Simulation summary

PET-MAD-S 1.6 (machine-learned potential) run on D019 yttrium trialuminide (P6₃/mmc, No. 194), (0001)-oriented surface, 4.6 Å film finished: surface energy γ = 1.3 J/m2
DFT-PBE run on HfSSe₃Zr (P3m1, No. 156), neutral sulfur-site vacancy, under +0.75% of biaxial strain in the (0001) plane, 24-atom cell (remark: doubtful: the moment doesn't fit the electron count, so bands are partly filled on this k-mesh) finished: computed highest occupied to lowest unoccupied eigenvalue gap = 0.000 eV
PBE+D3(BJ) run on ordered Ge₁.₅Si₁.₅N₄ (C2, No. 5), neutral nitrogen-site vacancy (site 2 of 4), 28-atom cell, from the pure elements (remark: doubtful: it includes the strain energy of another functional's geometry) finished: E_form = 3.2 eV
PET-OMat-S (machine-learned potential) run on GeSi₃Sn₂ (Imm2, No. 44) finished: frequency of the lowest Γ-point optical mode (negative values denote imaginary frequencies) = 53.81 cm-1
DFT-PBE run on AlAs₄GaIn₂ (Cm, No. 8) finished: atomic volume = 26 Å^3/atom
r2SCAN0 run on ordered Hf₀.₅Zr₀.₅Se₂ (I4̄m2, No. 119) finished: computed largest spacing between adjacent energy levels near the Fermi level = 1.336 eV, computed highest occupied to lowest unoccupied eigenvalue gap = 1.336 eV
DFT-PBE run on CsCl-type cesium iodide (Pm3̄m, No. 221), (110)-oriented surface, 6.6 Å film finished: ionization potential (IP) = 5.0 eV; vs experiment: CsI (Pm-3m): ionisation energy 6.45 eV (photoelectric threshold)
vdW-DF2 run on MnNaSb (P4/nmm, No. 129), iron-for-manganese substitution, 1 in 8 finished: total spin magnetic moment of the cell = 1 μ_B, maximum local spin moment = 3.806 μ_B
DFT-PBEsol run on ReW₂ (Fmmm, No. 69), (001)-oriented surface, 19.8 Å film finished: total DOS at the Fermi energy = 0.850 states/eV per atom
DFT-PBE run on NbSi₄Ti (F222, No. 22), zirconium-for-titanium substitution, 16.7% Zr finished: cell length a = 4.852 Å, length of lattice vector b = 8.368 Å, lattice constant c = 8.656 Å, mean dopant–neighbour distance over the 14 closest atoms = 2.900 Å, volumetric strain based on volume per atom = 1.310 %
MACE-MPA-0 (machine-learned potential) run on Al₂Ga₃InN₆ (P3m1, No. 156) finished: compression modulus = 158 GPa
DFT-PBEsol run on FeMnNi (P3m1, No. 156), (112̄0)-oriented surface, 3.6 Å film (remark: doubtful) finished: vacuum work function = 4.5 eV
PBEsol+D3 run on Al5GaP3As3 (Cm) finished: direction-averaged hole mass m_h (harmonic mean) = 0.270 m0
PBE0@PBE run on 1T-hafnium disulphide (P3̄m1, No. 164), 2D form, 2 layers finished: computed E_g = 2.7 eV; vs experiment: bulk HfS2 (CdI2-type layered hexagonal, P-3m1): band gap 2.01 eV (single crystal, 300 K, optical absorption)
HSE06@PBE run on Lu₂NbO₁₆Si₄Ta (P4̄m2, No. 115), neutral oxygen-site vacancy (site 2 of 4), 24-atom cell finished: computed largest spacing between adjacent energy levels near the Fermi level = 1.964 eV, computed highest occupied to lowest unoccupied eigenvalue gap = 1.829 eV
r2SCAN+D3(BJ) run on 6H-cadmium(II) iodide (P3̄m1, No. 164), 2D form, 1 layer finished: ionization potential (IP) = 6.6 eV
DFT-PBEsol run on ferroelectric lithium tantalate (R3c, No. 161), tungsten-for-tantalum substitution, 1 in 8 finished: energy of substitution = 3.4 eV
DFT (r2SCAN) run on thorium hexaboride (ThB₆) (Pm3̄m, No. 221), neutral boron-site vacancy, 28-atom cell finished: mean radial displacement of the defect's first coordination shell (positive outward) = -0.055 Å, maximum change in position of a host atom = 0.071 Å
DFT-PBEsol run on BScSe₃ (I4̄m2, No. 119) finished: atomic volume = 20 Å^3/atom
MACE-MPA-0 (machine-learned potential) run on As₂FePdSe₂ (P2₁, No. 4), (100)-oriented surface, 11.7 Å film finished: surface energy γ = 0.7 J/m2
PBE+D4 run on ordered In₀.₅Ga₀.₅Te (Pm, No. 6) (remark: doubtful) finished: DOS within ~0.4 eV of E_F = 0.432 states/eV per atom
DFT-PBEsol run on platinum silicide (PtSi), (010) thin film, about 7 Å thick, with Co for the outermost Pt finished: net spin moment = 0.0 μ_B/atom
MACE-MPA-0 (machine-learned potential) run on Co₂FeNi₅ (Pm, No. 6) finished: enthalpy of formation = 0.0 eV per atom
DFT (LDA) run on zinc silicon nitride (ZnSiN₂) (P3m1, No. 156), neutral nitrogen-site vacancy (next to 1 Si), under -0.75% of biaxial strain in the (0001) plane (on the ordered crystal's own axes), 36-atom cell, from the pure elements (remark: doubtful: it includes the strain energy of another functional's geometry) finished: E_form = 2.4 eV
HSEsol run on lithium antimonide (Li₃Sb) (Fm3̄m, No. 225), (110)-oriented surface, 9.3 Å film finished: computed E_g = 1.5 eV; vs experiment: bulk Li3Sb (β, Fm-3m): band gap 1.25 eV
DFT (r2SCAN) run on B20 AlPt, (001)-oriented surface, 9.8 Å film finished: vacuum work function = 4.6 eV
r2SCAN+D4 run on ordered InSe₀.₅S₀.₅ (R3m, No. 160), 2D form, 4 layers finished: computed direct gap E_g,dir = 1.285 eV
DFT-PBE run on Mg2Cd2Se3Te (P3m1), (11-20) surface, 4.4 Å film finished: ionization potential (IP) = 6.0 eV
DFT-PBEsol run on MgO₃Zn₂ (P3m1, No. 156), copper-for-zinc substitution (site 3 of 4), 8.33% Cu finished: computed largest spacing between adjacent energy levels near the Fermi level = 0.375 eV, computed highest occupied to lowest unoccupied eigenvalue gap = 0.000 eV; vs experiment: MgO3Zn2 (alloy, P63mc): band gap 3.99 eV (film, optical transmission)
DFT-PBE run on theta-CuGa₂, aluminum-for-gallium substitution, 25% Al finished: DOS within ~0.4 eV of E_F = 0.275 states/eV per atom
HSE06@PBE run on HfO₄Sn (C2/m, No. 12) finished: computed direct gap E_g,dir = 4.498 eV
revTPSS run on hexagonal diamond silicon, (101̄0)-oriented surface, 13.3 Å film, hydrogen-capped finished: ionization potential (IP) = 4.6 eV